compound	space group	case	functional	result	measured
YCuTe2	P2/m	-	r²SCAN+rVV10	compression modulus 50 GPa	-
Pt8Al(3 0 1)	I4/mmm, tetragonal	-	r2SCAN	work function φ 5.5 eV	-
SrHf3N4	R-3m	(01-15) surface	r2SCAN	E_surf 1.5 J/m^2	-
AgBiCl4(0 2 1)	C2/c, monoclinic	-	r2SCAN	E_surf 0.1 J/m^2	-
Ba2ZnTeO6	Fm-3m, cubic	-	r2SCAN	shallow-donor binding energy in the hydrogenic effective-mass approximation 12.2 meV; donor Bohr radius 32.0 Å; static permittivity ε_s in the screened Coulomb potential of a point charge 18.3	-
Sr3AlAs3	Cmce, orthorhombic	-	PBEsol	net magnetization 0.0 μ_B/atom	-
Ba9Ca17PdO27	P3m1, trigonal	-	PBEsol	calculated density 4.85 g/cc; energy above the lowest-energy combination of other phases 118 meV atom⁻¹	-
Cu3HgTe2	C2/m, monoclinic	-	r²SCAN+rVV10	atomic volume 22 Å³/atom	-
MnNiP2	Pmc2_1, orthorhombic	-	r²SCAN+rVV10	maximum atomic magnetic moment μ_max 1.78 Bohr magnetons; saturation magnetic polarisation J_s 0.00 T; absolute DOS spin polarization at E_F 0.00 %; energetic preference for ferromagnetism over the lowest-lying alternative ordering -46 meV per magnetic atom	-
CoCdIn2(1 1 1)	P4_2/mnm, tetragonal	without spin polarization	RPBE	E_surf 0.6 J/m^2	-
NaBaGaS3	Pnma, orthorhombic	-	HSE06	E_form -1.5 eV/atom	-
rock-salt CdSe	-	-	B3LYP	atomic volume 24 Å³/atom	CdSe (P63mc): volume 28.05 Å³/atom (diffraction)